B2 FeCo in #221, under uniaxial strain of +0.8% in the [001] direction; PET-OMat-S (machine-learned potential); volume per atom 11 Å³/atom; vs measured: unstrained FeCo (Pm-3m): volume 11.66 Å³/atom (diffraction)
HfAgBaKS$_{4}$ in #112; MS1; volume per atom 28 Å³/atom
BaSr3SeTe3 in Amm2, -2% biaxial strain in the (010) plane; r2SCAN meta-GGA; volume per atom 36 Å³/atom
ordered Ga$_{0.375}$Al$_{0.625}$P$_{0.125}$As$_{0.875}$ in #160, at p = 1.5 GPa; HSE06 hybrid DFT; volume per atom 22 Å³/atom
InCs$_{2}$H$_{5}$ in #123; r2SCAN meta-GGA; volume per atom 22 Å³/atom
BeCaAsH in #156; r2SCAN meta-GGA; volume per atom 15 Å³/atom
TaBiPb$_{2}$O$_{6}$ in #12; DFT (PBEsol); volume per atom 15 Å³/atom
NaCs$_{2}$NF$_{6}$ in #225; rev-vdW-DF2; volume per atom 16 Å³/atom
Al$_{4}$Ni$_{2}$CoFeIr$_{4}$Zr$_{4}$ in #121; DFT (PBEsol); volume per atom 15 Å³/atom
Pd$_{8}$Fe$_{3}$ in #12; DFT (PBEsol); volume per atom 14 Å³/atom
YAl2 in Fd-3m; DFT (PBEsol); volume per atom 20 Å³/atom
Zr4C2NO in Cmmm; SevenNet-l3i5 (machine-learned potential); volume per atom 13 Å³/atom
ZrS2 in R-3m; rev-vdW-DF2; volume per atom 23 Å³/atom
alpha-cristobalite SiO$_{2}$; rigid-ion Morse (force field); volume per atom 13 Å³/atom; vs measured: volume 14.11 Å³/atom (10 K, diffraction)
ordered Hg$_{0.5}$Zn$_{0.5}$Se in #115, Pm ordering, 67% unlike pairs; DFT (PBEsol); volume per atom 26 Å³/atom
Mn3Cu2Zn3 in Immm; DFT (PBEsol); volume per atom 12 Å³/atom
NbCsS$_{2}$ in #187; PET-OMat-S (machine-learned potential); volume per atom 23 Å³/atom
Ru$_{3}$NbO$_{8}$ in #12, (001) in-plane biaxial strain of -1%; DFT (PBEsol); volume per atom 11 Å³/atom
Hg2Pb4SeTe5 in P3m1; r2SCAN meta-GGA; volume per atom 42 Å³/atom
VNiSb$_{2}$ in #194; HSE06 hybrid DFT; volume per atom 18 Å³/atom
Ru4PtGa5 in P4/mmm; r2SCAN+SOC; volume per atom 14 Å³/atom
MoMg$_{2}$O$_{5}$ in #63, at p = 10 GPa; DFT (PBEsol); volume per atom 11 Å³/atom
MnAl in Pm-3m; DFT-LDA; volume per atom 12 Å³/atom
Pb$_{7}$SnSe$_{4}$Te$_{4}$ in #6, (010) in-plane biaxial strain of -0.8%; GFN1-xTB (tight binding); volume per atom 27 Å³/atom